Calculated properties

| Compound | Symmetry | Case | Functional | Remark | Volume [Å³/atom] | experimental value |
|---|---|---|---|---|---|---|
| B1 zinc monoxide | - | +0.75% uniaxial strain along [001] | HSE06 | - | 10 | unstrained ZnO (P63mc): volume = 11.90 Å³/atom (293 K, diffraction) |
| Ti2TaIr intermetallic | P42/mmc, No. 131 | - | BEEF-vdW | - | 16 | - |
| 1T-PtS2 | P-3m1 | - | BEEF-vdW | doubtful: it relaxed to a cell whose proportions differ from the given one's by over 8% | 22 | volume = 18.26 Å³/atom (diffraction) |
| SnSi4Ge4C | Cm, No. 8 | +2.25% biaxial strain in the (100) plane | PET-OMat-S (machine-learned potential) | - | 21 | - |
| Bi4Se3 | R-3m | - | r2SCAN+D3(BJ) | - | 31 | - |
| strontium zinc silicide (SrZnSi) | P-6m2, No. 187 | - | SCAN+rVV10 | - | 24 | - |
| Rh2Sn3Pb intermetallic | Fmm2, No. 42 | - | rMS-RPBEl | - | 20 | - |
| C8H12P4 | P-1 | - | rVV10 | - | 12 | - |
| In2Ge3S3Te3 | R3m | - | rVV10 | - | 27 | - |
| Mg8SeTe7 | Fmm2, No. 42 | -0.75% biaxial strain in the (100) plane | PET-OMat-S (machine-learned potential) | - | 33 | - |
| HoSI | Pmmn, No. 59 | - | rev-vdW-DF2 | - | 33 | - |
| calcium bismuth niobium oxide (CaBi2NbO6) | R3, No. 146 | - | LDA | - | 14 | - |
| strontium scandium silver telluride (SrScAgTe3) | C2/m, No. 12 | - | r²SCAN | - | 30 | - |
| CoCu3Al6 intermetallic | P3m1, No. 156 | - | EAM (force field) | - | 16 | - |
| Mg5Zn | Amm2 | - | PBEsol | - | 21 | - |
| NiAs-type baria | P63/mmc, No. 194 | - | WC | - | 20 | - |
| IrCo3 intermetallic | P-6m2, No. 187 | - | MACE-MPA-0 (machine-learned potential) | not the ground state | 12 | - |
| CuAl6 intermetallic | C2/m, No. 12 | at 10 GPa | PET-OMat-S (machine-learned potential) | - | 14 | - |
| Hf3Co6B3Si2Ge | Fmm2 | -2.25% biaxial strain in the (001) plane | r2SCAN+rVV10+SOC | - | 11 | - |
| C3H9Br2IS | C2/c, No. 15 | at 4 GPa | PBEsol | - | 12 | C3H9Br2IS (C2/c) at ambient pressure: volume = 15.46 Å³/atom (293 K, diffraction) |
| Hf2VSSe5 | P3m1, No. 156 | - | rev-vdW-DF2 | - | 23 | - |
| AuFeFBr3 | P1, No. 1 | - | r2SCAN+D3(BJ) | - | 28 | - |
| V2Au | C2/m | +1% biaxial strain in the (100) plane | SevenNet-0 (machine-learned potential) | - | 15 | - |
| Sc6GaAl intermetallic | P-6m2, No. 187 | - | r²SCAN | - | 21 | - |